DFT results

## Na2MnGe2Se6 [I4/mcm]
SCAN results
lattice parameter along the a axis: 7.821 Å
unit-cell parameter c: 19.043 Å
measured: a = 7.772, c = 19.077 Å (153 K, diffraction)